r2SCAN run on orthorhombic Pt₄P₂O₉ in Pnma, orthorhombic finished: D_calc = 8.682 g/cm3, average distance from each atom to its closest neighbor = 1.683 angstrom, a = 7.868 angstrom, b lattice parameter = 6.453 angstrom, c = 14.86 angstrom, mean Pt-site bond distance (CN = 5) = 2.265 angstrom
r2SCAN run on rhombohedral Ca₄P₂HBr in R3̄m, rhombohedral finished: D_calc = 2.562 g/cm3, average distance from each atom to its closest neighbor = 2.868 angstrom, a = 4.202 angstrom, c = 38.55 angstrom, mean P-site bond distance (CN = 6) = 2.818 angstrom
PBEsol run on monoclinic Co₂Mn₃ in C2/m, monoclinic (remark: not the ground state; doubtful) finished: D_calc = 9.198 g/cm3, average distance from each atom to its closest neighbor = 2.420 angstrom, a = 7.660 angstrom, b lattice parameter = 3.450 angstrom, c = 5.419 angstrom, angle β between the conventional lattice vectors a and c = 134.6 deg
r2SCAN run on Cd2GeSe4 in P1 finished: D_calc = 5.163 g/cm3, average distance from each atom to its closest neighbor = 2.450 angstrom, a = 6.935 angstrom, b lattice parameter = 6.941 angstrom, c = 8.487 angstrom
r2SCAN run on HfPd2In in P4/mmm finished: D_calc = 11.90 g/cm3, average distance from each atom to its closest neighbor = 2.846 angstrom, a = 4.782 angstrom, c = 3.089 angstrom, mean Pd-site bond distance (CN = 12) = 2.976 angstrom
r2SCAN run on tetragonal CrNi₂Al in P4/mmm, tetragonal finished: D_calc = 6.745 g/cm3, average distance from each atom to its closest neighbor = 2.487 angstrom
r2SCAN run on hexagonal MnFe in P6̄m2, hexagonal, P-6m2 order with 64% unlike pairs finished: D_calc = 6.818 g/cm3, average distance from each atom to its closest neighbor = 2.493 angstrom, a = 4.281 angstrom, c = 5.099 angstrom
HSE06 run on orthorhombic Ga₂AlAs₃ in Cmc2₁, orthorhombic, Cmc21 order with 56% unlike pairs finished: D_calc = 4.734 g/cm3, average distance from each atom to its closest neighbor = 2.454 angstrom, a = 4.006 angstrom, b lattice parameter = 20.80 angstrom, c = 6.589 angstrom
r2SCAN run on Sc5P4Se in Immm finished: D_calc = 3.709 g/cm3, average distance from each atom to its closest neighbor = 2.637 angstrom, a = 3.779 angstrom, b lattice parameter = 5.347 angstrom, c = 18.95 angstrom, mean P-site bond distance (CN = 6) = 2.658 angstrom
HSE06 run on rhombohedral CsAsCl₆ in R3̄m, rhombohedral finished: D_calc = 2.690 g/cm3, average distance from each atom to its closest neighbor = 2.456 angstrom, a = 6.959 angstrom, c = 18.57 angstrom, mean As-site bond distance (CN = 6) = 2.246 angstrom
r2SCAN run on orthorhombic ThTlLiSe₃ in Cmcm, orthorhombic finished: D_calc = 6.588 g/cm3, average distance from each atom to its closest neighbor = 2.733 angstrom, a = 4.323 angstrom, b lattice parameter = 14.11 angstrom, c = 11.24 angstrom, mean Li-site bond distance (CN = 4) = 2.555 angstrom
r2SCAN run on orthorhombic SrMgSn₂Se₄ in Imma, orthorhombic, Imma order with 62% unlike pairs finished: D_calc = 5.153 g/cm3, average distance from each atom to its closest neighbor = 2.937 angstrom, a = 8.440 angstrom, b lattice parameter = 11.97 angstrom, c = 8.487 angstrom
r2SCAN run on hexagonal Zr₃Nb₃Ge₂Si in P6̄2m, hexagonal finished: D_calc = 7.244 g/cm3, average distance from each atom to its closest neighbor = 2.720 angstrom, a = 7.231 angstrom, c = 3.674 angstrom, mean Zr-site bond distance (CN = 12) = 2.995 angstrom
PBEsol run on BaSrYFeO6 in F-43m finished: D_calc = 5.890 g/cm3, average distance from each atom to its closest neighbor = 2.086 angstrom, a = 8.068 angstrom, mean Y-site bond distance (CN = 6) = 2.183 angstrom
r2SCAN run on rock-salt ScN in Fm-3m finished: D_calc = 4.270 g/cm3, average distance from each atom to its closest neighbor = 2.255 angstrom, a = 4.510 angstrom, mean Sc-site bond distance (CN = 6) = 2.255 angstrom [expt.: density = 4.21 g/cm³ (cubic, theoretical density), a = 4.5 Å (rock salt)]
r2SCAN run on La2GaAl2Sb in P-6m2 finished: D_calc = 5.670 g/cm3, average distance from each atom to its closest neighbor = 2.860 angstrom, a = 4.503 angstrom, c = 8.725 angstrom, mean Sb-site bond distance (CN = 3) = 2.600 angstrom
PBEsol run on rhombohedral Hg₃BeTe₄ in R3m, rhombohedral finished: D_calc = 7.406 g/cm3, average distance from each atom to its closest neighbor = 2.672 angstrom, a = 4.452 angstrom, c = 43.95 angstrom, mean Be-site bond distance (CN = 4) = 2.586 angstrom
r2SCAN run on orthorhombic V₃Ni₂GeSi₄ in Amm2, orthorhombic finished: D_calc = 6.048 g/cm3, average distance from each atom to its closest neighbor = 2.454 angstrom, a = 3.408 angstrom, b lattice parameter = 3.491 angstrom, c = 21.01 angstrom, mean first-shell distance ⟨R⟩ for the V site = 2.585 angstrom
r2SCAN run on monoclinic LaInCu₂Te₄ in P2/m, monoclinic finished: D_calc = 6.214 g/cm3, average distance from each atom to its closest neighbor = 2.707 angstrom, a = 7.147 angstrom, b lattice parameter = 4.394 angstrom, c = 7.624 angstrom, angle β between the conventional lattice vectors a and c = 95.96 deg
r2SCAN run on HfZrCo4 in P-3m1 finished: D_calc = 10.14 g/cm3, average distance from each atom to its closest neighbor = 2.570 angstrom, a = 4.872 angstrom, c = 8.056 angstrom, mean Co-site bond distance (CN = 6) = 2.450 angstrom
PBEsol run on anatase-type ZrO2 in I41/amd finished: D_calc = 4.795 g/cm3, average distance from each atom to its closest neighbor = 2.067 angstrom, a = 4.002 angstrom, c = 10.65 angstrom, mean Zr-site bond distance (CN = 6) = 2.093 angstrom [expt.: ZrO2 (phase not stated): density = 6.1 g/cm³ (structural zirconia ceramic)]
r2SCAN run on monoclinic PdNi₃Sn₃ in Cm, monoclinic finished: D_calc = 9.036 g/cm3, average distance from each atom to its closest neighbor = 2.548 angstrom, a = 11.94 angstrom, b lattice parameter = 3.942 angstrom, c = 5.330 angstrom, angle β between the conventional lattice vectors a and c = 110.7 deg
r2SCAN run on Pd4In2SnSb in Pm finished: D_calc = 9.590 g/cm3, average distance from each atom to its closest neighbor = 2.673 angstrom, a = 6.207 angstrom, b lattice parameter = 3.876 angstrom, c = 6.447 angstrom, angle β between the conventional lattice vectors a and c = 90.08 deg
r2SCAN run on Sn2Hg2ZnSe5 in I-4m2 finished: D_calc = 5.856 g/cm3, average distance from each atom to its closest neighbor = 2.671 angstrom, a = 4.339 angstrom, c = 33.10 angstrom, mean Sn-site bond distance (CN = 4) = 2.901 angstrom